First-principles data

Q: What does DFT (r2SCAN) give for Sc3InAl2N6 in C2?
A: The calculated width of the largest electronic gap close to E_F is 1.724 eV and the calculated energy gap between occupied and unoccupied states is 1.724 eV.

Task: estimate the GFN1-xTB (tight binding) result for the Bi_S defect in MoWSSe3 in P3m1 (site fraction 1/4).
Answer: calculated width of the largest electronic gap close to E_F 0.529 eV and calculated energy gap between occupied and unoccupied states 0.000 eV

Q: What does DFT (PBE) give for the neutral V_Ga defect in AlGaCu2O4 in P2/m (simulation box of 32 atoms)?
A: The calculated width of the largest electronic gap close to E_F is 1.874 eV and the calculated energy gap between occupied and unoccupied states is 0.000 eV.
When undoped CuAl0.5Ga0.5O2 (alloy, R-3m) is measured, the band gap is 2.84 eV (optical absorption).

Q: What does r²SCAN+rVV10 give for Al6As5Sb in P3m1?
A: The calculated width of the largest electronic gap close to E_F is 0.870 eV and the calculated energy gap between occupied and unoccupied states is 0.870 eV.

Task: estimate the DFT (PBE) result for AlGaN2 in R-3m.
Answer: calculated width of the largest electronic gap close to E_F 2.173 eV and calculated energy gap between occupied and unoccupied states 2.173 eV

Task: estimate the hybrid DFT (HSE06) result for YScTa2O8 in P2.
Answer: calculated width of the largest electronic gap close to E_F 5.841 eV and calculated energy gap between occupied and unoccupied states 5.841 eV

Task: estimate the DFT (PBEsol) result for ScSi2NbO8 in I-4m2.
Answer: calculated width of the largest electronic gap close to E_F 2.962 eV and calculated energy gap between occupied and unoccupied states 2.962 eV

Q: What does PBE0@PBE give for the neutral V_Te defect (next to 1 Mg and 3 Zn) in Zn2MgTe3 in P3m1 (simulation box of 24 atoms)?
A: The calculated width of the largest electronic gap close to E_F is 2.626 eV and the calculated energy gap between occupied and unoccupied states is 2.626 eV.